First-principles data

Formula; Symmetry; Case; Functional; Remark; Result; experimental value
Ba2Mg6SnSi2; Cm; -; BLYP; -; D(E) averaged from about 0.4 eV below to about 0.4 eV above EF 0.372 states/eV per atom; -
alpha-AlAgO₂; -; -2.4% uniaxial deformation along [11̄00]; DFT (PBEsol); -; mean atomic volume 10.9 A^3/atom; unstrained AlAgO2 (P63/mmc): volume 11.09 Å³/atom (diffraction)
NbTi; #59; -; PET-OMat-S (machine-learned potential); -; "Hill-averaged shear modulus GH 13.51 GPa; Young's modulus (Voigt–Reuss–Hill average) 39.06 GPa; Poisson's ratio (Hill) 0.446; longitudinal sound speed in the polycrystalline material 4.591 km s⁻¹; speed of sound (shear waves, polycrystal) 1.431 km s⁻¹; θD from elastic constants 186.1 K"; "Ti0.5Nb0.5 (alloy): Debye temperature 236 K (calorimetric, read from smoothed curve through measured alloy data); Ti0.5Nb0.5 (alloy, Im-3m): Young's modulus 85 GPa (polycrystal, annealed 800 °C and water quenched)"
CoRu₇; #225; (001) biaxial strain, ε = -1.6%; DFT (r2SCAN); -; "ρ 12.30 g/cc; mean nearest-neighbor separation 2.608 Å; shortest Ru nearest-neighbour distance 2.608 Å; maximum first-shell Ru–neighbour separation r_max 2.649 Å; out-of-plane strain ε⊥ for the (001) orientation 1.451 %"; -
CuFe₂Zr₃; #123; -; SevenNet-l3i5 (machine-learned potential); without LO-TO splitting; highest optical phonon frequency at Γ 205 1/cm; -
HgLi₂SiSe₃Te; #8; -; MACE-MPA-0 (machine-learned potential); -; mean atomic volume 26.3 A^3/atom; -
ZrSeTe; #24; -; GW (G0W0 from HSE06); -; "theoretical Eg^dir 2.644 eV; median energy of optical transitions 5.063 eV"; -
Cu₆Co₃TiZr₂; #63; -; SevenNet-l3i5 (machine-learned potential); -; "speed of sound (shear waves, polycrystal) 1.874 km s⁻¹; θD from elastic constants 266.5 K"; -
TiRu4Al3; Cmmm; -; MACE-MPA-0 (machine-learned potential); -; ΔHf -0.71 eV per atom; -
TiCo₄Rh₃; #25; with the lattice vectors of Rh₃Co₄Ni; DFT (r2SCAN); doubtful; "mean nearest-neighbor separation 2.521 Å; mean Ti-site bond distance (CN = 12) 2.609 Å"; -
Zr₂Hf₂S₅Se₃; #6; shear strain of +4.5% between the [100] and [010] directions; rev-vdW-DF2; -; "E(ε) − E(0) 7.566 meV atom⁻¹; shear stress τ 2.308 GPa"; -
Si4CSn3; R3m; at 2 GPa; MS1; -; D(E) averaged from about 0.2 eV below to about 0.2 eV above EF 0.106 states/eV per atom; -
PdFe₃Mn; #107; -; TASK; -; "D(E) averaged from about 0.2 eV below to about 0.2 eV above EF 0.466 states/eV per atom; spin polarisation near the Fermi level -49.93 %; highest spin magnetic moment among all atomic sites 3.764 Bohr magnetons"; -
CrPbCs₂Cl₆; #225; ferromagnetically ordered; DFT (r2SCAN); -; net spin moment 0.40 Bohr magnetons per atom; -
NiFe₂; #164; -3% biaxial (112̄0) strain at constant perpendicular cell length; DFT (LDA); -; "D(E) averaged from about 0.2 eV below to about 0.2 eV above EF 1.532 states/eV per atom; mean magnitude of the group velocity on the Fermi surface 2.476 10⁵ m/s; spin polarisation near the Fermi level -5.31 %; highest spin magnetic moment among all atomic sites 1.832 Bohr magnetons"; -
ZrSi₃C₄; #38; -; RPA@r2SCAN; -; ΔHf -0.06 eV per atom; -